Compound & Space group & System & Functional & Remark & Result & lab value \\
\hline
FeNiAu$_{2}$ intermetallic & P4mm, #99 & - & r2SCAN & doubtful: it relaxed to a cell whose proportions differ from the given one's by over 8% & DOS within ~0.4 eV of E$_{F}$ 0.543 states/eV per atom; spin polarisation near the Fermi level -46.64 %; largest atomic spin magnetic moment 3.194 μ_B & - \\
ordered CaMg$_{0.75}$Cd$_{0.25}$ & Im$\bar{3}$m, #229 & - & PBEsol+D3(BJ) & - & DOS within ~0.4 eV of E$_{F}$ 0.822 states/eV per atom & - \\
Ti$_{8}$CoIr intermetallic & P4/m, #83 & SL with (m, n) = (1, 1) & LDA & doubtful: it includes the strain energy of another functional's geometry & ΔH$_{f}$ -0.31 eV atom⁻¹ & - \\
WCr$_{5}$ intermetallic & Cmmm, #65 & - & r²SCAN+rVV10 & doubtful: it includes the strain energy of another functional's geometry & ΔH$_{f}$ 0.27 eV atom⁻¹ & - \\
xenotime-type GdAsO$_{4}$ & - & - & PBEsol+U & doubtful & harmonic mean of the directional hole effective masses 3.329 m_e & - \\
YSiGe & P6/mmm & 2 + 2 superlattice & r²SCAN+D3(BJ)+SOC & - & DOS within ~0.4 eV of E$_{F}$ 0.487 states/eV per atom & - \\
hcp Y & P6$_{3}$/mmc, #194 & - & SevenNet-0 (machine-learned potential) & - & V/N 32.5 Å^3/atom & volume = 33.01 Å³/atom (diffraction) \\
Ga2BiSb & P-4m2 & 1 + 1 superlattice & LDA & - & calculated energy band gap 0.00 eV & - \\
magnesium manganese selenide MgMnSe$_{2}$ & P4/mmm, #123 & SL with (m, n) = (3, 3) & r2SCAN & not the ground state & largest atomic spin magnetic moment 4.622 μ_B & - \\
manganese ruthenium phosphide MnRuP$_{4}$ & P2/m, #10 & - & r2SCAN & - & V/N 14.0 Å^3/atom & - \\
YLuH$_{2}$ClI$_{3}$ & P3m1, #156 & SL with (m, n) = (1, 1) & HSE06+D3 & - & calculated energy band gap 3.97 eV & - \\
Cu$_{2}$GeSSe$_{2}$ & Cmc2$_{1}$, #36 & - & HSE06 & - & threshold energy for strong absorption (10 per micrometer) 1.663 eV; R(589 nm) 30.04 %; real part of the complex refractive index at 589 nm 3.000; 589 nm extinction coefficient 1.073; real part of the complex refractive index at 193 nm 2.135; 193 nm extinction coefficient 1.352 & - \\
Ta$_{5}$V$_{5}$Ru$_{2}$ intermetallic & Pmmm, #47 & SL with (m, n) = (1, 1) & HSE06 & - & V/N 15.1 Å^3/atom & - \\
PbZnSeTe & - & 2D form, bilayer, 0° twist, Se atop Zn & HSE06+D3 & - & calculated energy band gap 1.52 eV & - \\
CrNi$_{4}$ intermetallic & I4/m, #87 & - & MS0 & doubtful: it includes the strain energy of another functional's geometry & ΔH$_{f}$ 0.12 eV atom⁻¹ & - \\
NbVCrAl intermetallic & Ama2, #40 & - & SevenNet-0 (machine-learned potential) & - & compression modulus 180 GPa & - \\
chromium cobalt silicide CrCoSi & P6$_{3}$/mmc, #194 & - & LDA & - & net spin moment 0.00 μB/atom & - \\
Fe$_{3}$Cd intermetallic & Pm$\bar{3}$n, #223 & - & r2SCAN & - & net spin moment 2.07 μB/atom & - \\
beta-MoGe$_{2}$ & - & - & RPA@r²SCAN & - & ΔH$_{f}$ -0.15 eV atom⁻¹ & - \\
Ti$_{4}$CrWGa$_{4}$ intermetallic & P4/m, #83 & - & PBEsol & - & net spin moment 0.23 μB/atom & - \\
ordered AlSb$_{0.5}$As$_{0.5}$ & P$\bar{3}$m1, #164 & SL with (m, n) = (2, 2) & r2SCAN & - & V/N 20.7 Å^3/atom & - \\
tantalum niobium carbide Ta$_{2}$Nb$_{2}$C$_{3}$ & R$\bar{3}$m, #166 & SL with (m, n) = (2, 2) & PBEsol & - & ΔH$_{f}$ -0.67 eV atom⁻¹ & - \\
cobalt germanide CoGe & Pnma, #62 & - & PET-OMat-S (machine-learned potential) & - & V/N 13.3 Å^3/atom & - \\
ZrTl6 & Fm-3m & - & HSE06 & - & V/N 28.1 Å^3/atom & - \\
calcium lead phosphide CaPbP$_{2}$ & I$\bar{4}$2d, #122 & - & HSE06 & - & ρ 4.328 g/cm^3; mean nearest-neighbor separation 2.655 Å; lattice constant a 6.739 Å; length of lattice vector c 10.45 Å; mean bond length at the Ca site for 4-fold coordination 2.859 Å & - \\
TiFeIrAl intermetallic & F$\bar{4}$3m, #216 & - & rMS-RPBEl & doubtful & electron effective mass 0.54 m_e & - \\
CrMnAsP & Pm & 1 + 1 superlattice & PBEsol+DMFT & - & max. long-lived d moment (PM state) 1.438 μ_B; largest instantaneous d-shell magnetic moment 2.334 μ_B; effective mass enhancement 2.314 & - \\
ordered Cd$_{0.75}$Mg$_{0.25}$S & R3m, #160 & - & r2SCAN & - & electron effective mass 0.19 m_e & - \\
TaRhCuPt$_{3}$ intermetallic & R3m, #160 & - & PET-OMat-S (machine-learned potential) & - & ΔH$_{f}$ -0.23 eV atom⁻¹ & - \\
iron rubidium selenide Fe$_{2}$RbSe$_{2}$ & I4/mmm, #139 & - & PBEsol & - & V/N 20.8 Å^3/atom & - \\
ordered ZnSe$_{0.5}$S$_{0.5}$ & P$\bar{4}$m2, #115 & SL with (m, n) = (1, 1) & TM & - & electron effective mass 0.15 m_e & - \\
gold manganese rhodium sulfide Au$_{2}$MnRhS$_{4}$ & P2/c, #13 & SL with (m, n) = (2, 2) & optPBE-vdW & doubtful: it includes the strain energy of another functional's geometry & ΔH$_{f}$ -0.40 eV atom⁻¹ & - \\